First-principles data

At the GGA-PBE level, the barium lanthanum tantalum oxide Ba₂LaTaO₆ (space group C2/m, monoclinic) shows a density of 6.97 g/cm3, a ΔE vs. competing phases of -9 meV per atom and an atomisation energy per atom of 6.58 eV atom⁻¹.
According to r2SCAN+D4, P₂PoRa₂S₅ (space group P-1, triclinic) has a computed band gap E_g of 1.97 eV.
According to PBEsol+DMFT at 600 K with a fixed double counting, paramagnetic, B₂Mg₂NiPtRh₄ (space group P4/mbm, tetragonal) (double counting: fixed, kelvin: 600) has a band gap of the paramagnetic state from DMFT of 0.0 eV, a DMFT quasiparticle mass enhancement m*/m_b of 2.6, an electronic specific heat coefficient γ per formula unit from dynamical mean-field theory of 50.1 mJ/(mol K²), a DMFT long-time local moment along one axis in the paramagnetic state, maximum over sites of 0.7 μB and a largest single-axis instantaneous local moment from dynamical mean-field theory of 1.17 μB.
At the GGA-PBE level, the iron cobalt rhodium boride Fe₃Co₄RhB₂ (space group P4/mbm, tetragonal) shows a density of 8.22 g/cm3, a ΔE vs. competing phases of 65 meV per atom, an atomisation energy per atom of 5.44 eV atom⁻¹ and a DOS(E_F) of 0.38 per eV per atom.
According to r2SCAN+U, the magnesium nickel fluoride Mg₂Ni₃F₁₂ (space group R-3, rhombohedral) has a density of 4.01 g/cm3 and a ΔE vs. competing phases of 29 meV per atom.
According to r2SCAN meta-GGA, the manganese chromium sulfide MnCrS₂ (space group R-3m, rhombohedral) has an atomic volume of 16.7 Å^3/atom.
At the GGA-PBE level, Y4Cu7Be2Si7 (space group Pmm2) shows an atomic volume of 15.5 Å^3/atom.
According to r2SCAN+rVV10, δ-magnesium tetrahydroborate has a computed direct gap E_g^dir of 5.71 eV.
According to HSE06 hybrid DFT, LiSbS2 (space group C2/c) has a computed band gap E_g of 0.92 eV.
According to the Bethe-Salpeter equation (on r2SCAN's bands), Cs2AgCuO2 (space group C2/m) (gap: HSE06) has a S_1 exciton binding energy (BSE) of 0.684 eV, an energy offset ΔE of the lowest optically bright exciton from the lowest singlet state of 184 meV and an E(S_1) − E(T_1) of 177.8 meV.
According to HSE06 hybrid DFT, FLi₄MnO₄ (space group I-4, tetragonal) has a computed band gap E_g of 3.74 eV.
At the r2SCAN meta-GGA level, orthorhombic lithium superoxide shows an atomic volume of 8.9 Å^3/atom. In experiments on it, the volume is 9.61 Å³/atom (diffraction).
According to r2SCAN+U+rVV10, Ti2Cl5 (space group Cm) has an atomic volume of 23.4 Å^3/atom.
According to r2SCAN meta-GGA, the lithium chromium titanium oxide Li₄CrTiO₆ (space group C2, monoclinic) has an atomic volume of 8.6 Å^3/atom.
At the GGA-PBE level, CoGa₂NiScZr (space group Pmn2₁, orthorhombic) (NM calculation) shows an atomic volume of 15.8 Å^3/atom.
At the GGA-PBE level, BiO₃Sb (space group I4₁md, tetragonal) shows an atomic volume of 18.9 Å^3/atom.
At the HSE06 hybrid DFT level, LuY2O4I (space group C2/m) shows an atomic volume of 17.5 Å^3/atom.
According to r2SCAN+rVV10, As₂Ge₉Te₉ (space group R3m, rhombohedral) has an atomic volume of 27.6 Å^3/atom.
At the r2SCAN+U level, the chromium niobium oxide CrNb₂O₆ (space group Cmc2₁, orthorhombic) shows a largest atomic magnetic moment of 3.08 μB, a saturation magnetic polarisation J_s of 0.00 T and a lowest energy among non-FM spin configurations, referenced to FM of -2 meV per magnetic atom.
According to r2SCAN+rVV10, the lithium ytterbium bismuth antimonide Li₅Yb₂BiSb₂ (space group I4mm, tetragonal) has an atomic volume of 21.6 Å^3/atom.
At the r2SCAN+rVV10 level, the sodium manganese sulfide Na₂Mn₃S₄ (space group Ibam, orthorhombic) shows a largest atomic magnetic moment of 3.98 μB, a saturation magnetic polarisation J_s of 0.00 T and a lowest energy among non-FM spin configurations, referenced to FM of -315 meV per magnetic atom.
According to r2SCAN+rVV10, the copper niobium sulfide CuNb₂S₄ (space group P3m1, trigonal) has an atomic volume of 17.8 Å^3/atom.
At the r2SCAN+U level, CdF₂MnO (space group Cc, monoclinic) shows an atomic volume of 13.2 Å^3/atom.
According to r2SCAN+rVV10, the potassium tantalum chloride K₂Ta₃Cl₉ (space group C2/m, monoclinic) has an atomic volume of 24.7 Å^3/atom. In the lab, K2Ta3Cl9 (C2/m) shows a volume of 25.31 Å³/atom (293 K, diffraction).
At the GGA-PBE level, C₂N₄Si₅ (space group P31m, trigonal) shows a ΔE_f of -0.73 eV atom⁻¹.
At the r2SCAN meta-GGA level, Ba3TiTc2O9 (space group P63/mmc) shows a net magnetization of 0.00 μB/atom.
At the r2SCAN meta-GGA level, the copper nickel oxide CuNiO₂ (space group P6₃/mmc, hexagonal) shows a ΔE_f of -0.94 eV atom⁻¹.
At the r2SCAN0 level, lithium metasilicate (space group C2/m, monoclinic) shows a computed band gap E_g of 10.61 eV.
According to r2SCAN+U, CsFeCl3F (space group Pmma) has an atomic volume of 25.1 Å^3/atom.
According to r2SCAN meta-GGA, the molybdenum nickel boride MoNiB (space group Pnma, orthorhombic) has a density of 8.98 g/cm3, an atomisation energy per atom of 5.90 eV atom⁻¹ and a DOS(E_F) of 0.593 per eV per atom.
At the r2SCAN+rVV10 level, AgP₃Se₆ (space group R3, rhombohedral) shows a computed direct gap E_g^dir of 1.45 eV.
At the r2SCAN+rVV10 level, CClHf (space group C2/m, monoclinic) shows a ΔE_f of -1.25 eV atom⁻¹.